{"formula": "zincblende aluminum antimonide", "xc": "HSE06", "computed minimum direct band gap [eV]": 2.077, "measured": "smallest direct gap = 2.3 eV"}
{"formula": "HfZrS4", "sg": "P-3m1", "case": "-1.6% biaxial strain in the (0001) plane", "xc": "HSEsol", "computed minimum direct band gap [eV]": 2.348}
{"formula": "bct Si", "sg": "I4/mmm", "xc": "HSEsol", "remark": "doubtful: the step to a band edge, which was taken from another method's bands, may not hold here", "computed minimum direct band gap [eV]": 0.895, "measured": "Si (diamond, Fd-3m): smallest direct gap = 3.3 eV (300 K)"}
{"formula": "orthorhombic HfSn2GeO8", "sg": "Pmmm", "case": "+1.6% biaxial strain in the (100) plane", "xc": "r²SCAN", "computed minimum direct band gap [eV]": 1.808}
{"formula": "rhombohedral InGaO3", "sg": "R3c", "case": "+0.8% biaxial strain in the (11-20) plane", "xc": "HSE06@PBE", "computed minimum direct band gap [eV]": 3.263, "measured": "unstrained InGaO3 (β-Ga2O3 type, C2/m): band gap = 3.3 eV (approximate)"}
{"formula": "α-cesium lead iodide", "sg": "Pm-3m", "xc": "HSE06@PBE", "computed minimum direct band gap [eV]": 1.863}
{"formula": "O3-NaCoO2", "sg": "R-3m", "case": "at 20 GPa", "xc": "GGA-PBE", "remark": "doubtful", "computed minimum direct band gap [eV]": 1.141}
{"formula": "tetragonal ordered Cd0.5Zn0.5Te", "sg": "P-4m2", "xc": "MS2", "computed minimum direct band gap [eV]": 1.182}
{"formula": "tetragonal Na4Ag4Se2TeS", "sg": "I4mm", "case": "+1.6% uniaxial strain along [100]", "xc": "RPBE", "computed minimum direct band gap [eV]": 0.504}
{"formula": "orthorhombic ordered MnSe0.75Te0.25", "sg": "Pmm2", "case": "-2.4% uniaxial strain along [100]", "xc": "optB88-vdW+U", "computed minimum direct band gap [eV]": 1.006}
{"formula": "orthorhombic ordered Ge0.5Si0.5O2", "sg": "Cmmm", "case": "on the lattice of SnSiO4", "xc": "GW (G0W0@PBEsol)", "computed minimum direct band gap [eV]": 2.952}
{"formula": "KAgTe", "sg": "P4/nmm", "case": "+1.5% uniaxial strain along [100]", "xc": "HSE03", "computed minimum direct band gap [eV]": 1.423}
{"formula": "trigonal ScYN2", "sg": "P3m1", "xc": "GGA-PBEsol", "computed minimum direct band gap [eV]": 1.863}
{"formula": "monoclinic AuAlSSe", "sg": "Cc", "xc": "SCAN", "computed minimum direct band gap [eV]": 2.162}
{"formula": "YHF2", "sg": "P4/mmm", "xc": "GGA-PBE", "computed minimum direct band gap [eV]": 4.168}
{"formula": "scheelite-type HfSiO4", "sg": "I41/a", "xc": "HSE06@PBE", "computed minimum direct band gap [eV]": 7.079}
{"formula": "CsFeTe2", "sg": "C2/c", "xc": "GGA-PBE", "computed minimum direct band gap [eV]": 0.550}
{"formula": "tetragonal BaSnO2", "sg": "P4mm", "xc": "PBE+D3", "computed minimum direct band gap [eV]": 1.262}
{"formula": "trigonal Ga5AlN6", "sg": "P3m1", "case": "-1.5% biaxial strain in the (0001) plane", "xc": "HSE06@PBE", "computed minimum direct band gap [eV]": 3.539}
{"formula": "trigonal AlBN2", "sg": "P3m1", "case": "+2% biaxial strain in the (0001) plane", "xc": "GW (G0W0@PBE)", "computed minimum direct band gap [eV]": 6.316}
{"formula": "alpha-silicon nitride", "sg": "P31c", "case": "-2.25% biaxial strain in the (0001) plane", "xc": "LDA", "computed minimum direct band gap [eV]": 5.067, "measured": "unstrained Si3N4 (P31c): optical gap = 5.6 eV (powder, diffuse reflectance edge)"}
{"formula": "Hg2GeSe4", "sg": "I-4", "case": "+1.5% biaxial strain in the (100) plane, other dimensions held", "xc": "HSE06@PBE", "computed minimum direct band gap [eV]": 1.144, "measured": "unstrained Hg2GeSe4 (I-4): band gap = 1.17 eV (powder, UV-vis diffuse reflectance)"}
{"formula": "tetragonal Cu2CdTiS4", "sg": "I-42m", "case": "-1.5% biaxial strain in the (110) plane", "xc": "HSEsol", "computed minimum direct band gap [eV]": 1.860}
{"formula": "defect chalcopyrite HgGa2Se4", "sg": "I-4", "xc": "HSE06@PBE", "computed minimum direct band gap [eV]": 1.769, "measured": "smallest direct gap = 1.95 eV (thiogallate, 300 K, optical)"}
{"formula": "triclinic Hf2Sn2SeS7", "sg": "P1", "case": "+1.5% biaxial strain in the (001) plane", "xc": "GW (G0W0@PBEsol)", "remark": "doubtful: the step to a band edge, which was taken from another method's bands, may not hold here", "computed minimum direct band gap [eV]": 0.507}
{"formula": "monoclinic Li2HfMoO6", "sg": "C2", "case": "-2.4% biaxial strain in the (010) plane", "xc": "PBE0@PBE", "computed minimum direct band gap [eV]": 5.145}
{"formula": "rhombohedral ordered Sn0.2Si0.8", "sg": "R-3m", "xc": "HSE03", "remark": "doubtful: the step to a band edge, which was taken from another method's bands, may not hold here", "computed minimum direct band gap [eV]": 0.708}
{"formula": "InAlAs2", "sg": "P3m1", "case": "+2.4% uniaxial strain along [0001]", "xc": "GGA-PBEsol", "computed minimum direct band gap [eV]": 0.213}
{"formula": "Pb2TeSe", "sg": "P4/mmm", "xc": "rev-vdW-DF2", "remark": "doubtful: the gap is so narrow that the bands may be crossed or inverted", "computed minimum direct band gap [eV]": 0.134, "measured": "PbSe0.5Te0.5 (alloy, Fm-3m): band gap = 0.3 eV (300 K, optical gap)"}
{"formula": "cubic tungsten trioxide", "sg": "Pm-3m", "xc": "GLLB-SC", "computed minimum direct band gap [eV]": 3.054, "measured": "WO3 (P21/c): smallest direct gap = 3.5 eV (direct optical gap, photoelectrochemical)"}
{"formula": "InGaPAs", "sg": "P-4m2", "xc": "WC", "computed minimum direct band gap [eV]": 0.160}
{"formula": "monoclinic NaTlSb2Se4", "sg": "C2/m", "case": "-1% uniaxial strain along [001]", "xc": "HSE06@PBE", "remark": "doubtful", "computed minimum direct band gap [eV]": 0.965}